Computed values

Q: What does PBEsol give for vacancy-ordered double perovskite Rb2SnBr6 [Fm-3m] (at 1 GPa) (remark: doubtful)?
A: The average high-frequency dielectric constant is 3.929 and the static refractive index n(0) averaged over directions is 1.982.

Task: estimate the PBE+D3(BJ) result for MoSSe [P-6m2] (-1.6% biaxial strain in the (0001) plane) (remark: doubtful).
Answer: average high-frequency dielectric constant 13.79

Q: What does PBE give for ordered Al<sub>0.5</sub>In<sub>0.5</sub>N [P3m1, no. 156] (remark: doubtful)?
A: The average high-frequency dielectric constant is 6.433 and the static refractive index n(0) averaged over directions is 2.536.

Task: estimate the PBE result for sphalerite ZnTe ([110] axis strained by -4.5%, remaining dimensions unchanged) (remark: doubtful).
Answer: average high-frequency dielectric constant 8.939
Experimentally, unstrained ZnTe (sphalerite, F-43m) has an electronic permittivity of 7.28.

Task: estimate the PBEsol result for Pb4SSe3 [P-6m2] (remark: doubtful).
Answer: average high-frequency dielectric constant 11.57 and static refractive index n(0) averaged over directions 3.401

Task: estimate the PBE result for TiSiO<sub>4</sub> [Cmmm, no. 65] (at the lattice parameters of SiGeO<sub>4</sub>) (remark: doubtful).
Answer: average high-frequency dielectric constant 5.618 and static refractive index n(0) averaged over directions 2.370

Q: What does r²SCAN give for wurtzite BeTe [P63mc] (-1.5% biaxial strain in the (0001) plane)?
A: The average high-frequency dielectric constant is 6.956.
As measured, unstrained BeTe (zinc blende, F-43m) has an electronic permittivity of 7 (298 K, infrared reflection).

Task: estimate the PBE result for zinc-blende AlAs (under biaxial strain of +1.5% in the (001) plane, other dimensions fixed).
Answer: average high-frequency dielectric constant 9.812
When unstrained AlAs (F-43m) is measured, the electronic permittivity is 8.16 (300 K).

Q: What does LDA give for zinc-blende GaN?
A: The average high-frequency dielectric constant is 6.139, the static refractive index n(0) averaged over directions is 2.478 and the birefringence (n<sub>e</sub> − n<sub>o</sub>) is 0.000.
When it is measured, the electronic permittivity is 5.35 (zinc blende, single crystal, 300 K) and the refractive index is 2.25 (zincblende, at 1550 nm).

Q: What does PBEsol give for MgCd<sub>2</sub>SeTe<sub>2</sub> [Cm, no. 8] (remark: doubtful)?
A: The average high-frequency dielectric constant is 7.304 and the static refractive index n(0) averaged over directions is 2.703.

Q: What does PBE give for ordered Mg<sub>0.75</sub>Hg<sub>0.25</sub>O [Cmmm, no. 65] (under biaxial strain of -2.25% in the (100) plane, other dimensions fixed) (remark: doubtful)?
A: The average high-frequency dielectric constant is 4.577.

Q: What does PBE give for Tl<sub>3</sub>AsSe<sub>2</sub>S [Cm, no. 8] (uniaxially strained by +1.6% along [001]) (remark: doubtful)?
A: The average high-frequency dielectric constant is 9.504 and the static refractive index n(0) averaged over directions is 3.083.

Task: estimate the PBE result for Cu2InGaO4 [P-3m1] (remark: doubtful).
Answer: average high-frequency dielectric constant 5.637 and static refractive index n(0) averaged over directions 2.374

Q: What does PBEsol give for rock-salt ZnO [Fm-3m]?
A: The average high-frequency dielectric constant is 5.420, the static refractive index n(0) averaged over directions is 2.328 and the birefringence (n<sub>e</sub> − n<sub>o</sub>) is 0.000.
When ZnO (hexagonal, P63mc) is measured, the size of the birefringence is 0.016 (at 589 nm). When ZnO (wurtzite, P63mc) is measured, the electronic permittivity is 3.72 (low temperature) and the refractive index is 2.029 (300 K, one of two principal indices).

Task: estimate the PBEsol result for rutile GeO2 [P42/mnm] (+2% biaxial strain in the (001) plane) (remark: doubtful).
Answer: average high-frequency dielectric constant 4.794 and static refractive index n(0) averaged over directions 2.189
Experimentally, unstrained GeO2 (P42/mnm) has an electronic permittivity of 4.1 (in the basal plane). Experimentally, unstrained GeO2 (tetragonal, rutile, P42/mnm) has a refractive index of 2.05.

Q: What does r²SCAN give for HfSiC<sub>2</sub> [P6<sub>3</sub>mc, no. 186] ((0001)-plane biaxial strain: -1.6%) (remark: doubtful)?
A: The average high-frequency dielectric constant is 11.73.

Q: What does PBE give for half-Heusler LiZnP (under biaxial strain of +2% in the (001) plane, other dimensions fixed) (remark: doubtful)?
A: The average high-frequency dielectric constant is 10.28 and the static refractive index n(0) averaged over directions is 3.206.

Task: estimate the PBE result for CsCdCl<sub>3</sub> [R3m, no. 160] (at the lattice parameters of CsGeCl<sub>3</sub>).
Answer: average high-frequency dielectric constant 3.451, static refractive index n(0) averaged over directions 1.858 and birefringence (n<sub>e</sub> − n<sub>o</sub>) 0.000
Measurements on unstrained CsCdCl3 (P63/mmc) find a refractive index of 1.75 (at 589 nm, along c, grain immersion in white light).

Q: What does PBE give for wurtzite AlN [P63mc]?
A: The average high-frequency dielectric constant is 4.523, the static refractive index n(0) averaged over directions is 2.127 and the birefringence (n<sub>e</sub> − n<sub>o</sub>) is 0.051.
As measured, it has an electronic permittivity of 4.6 and a refractive index of 2.15 (at 413.3 nm).

Q: What does PBEsol give for CdZn<sub>5</sub>Se<sub>6</sub> [P3m1, no. 156] (remark: doubtful)?
A: The average high-frequency dielectric constant is 7.545 and the static refractive index n(0) averaged over directions is 2.747.

Q: What does LDA give for antiperovskite Li<sub>3</sub>OCl?
A: The average high-frequency dielectric constant is 3.254.

Q: What does PBEsol give for marcasite-type OsP2 [Pnnm] (+2% uniaxial strain along [100]) (remark: doubtful)?
A: The average high-frequency dielectric constant is 18.11 and the static refractive index n(0) averaged over directions is 4.256.

Task: estimate the PBE result for OsRuAs4 [P2/m] (remark: doubtful).
Answer: average high-frequency dielectric constant 22.07 and static refractive index n(0) averaged over directions 4.697

Q: What does PBE give for MgO [Fm-3m]?
A: The average high-frequency dielectric constant is 3.241.
In the lab, it shows an electronic permittivity of 2.964 (cubic).